1. vacancy-ordered double perovskite cesium chlorostannate: WC atomic volume 31 A^3/atom [expt.: volume 30.77 Å³/atom (diffraction)]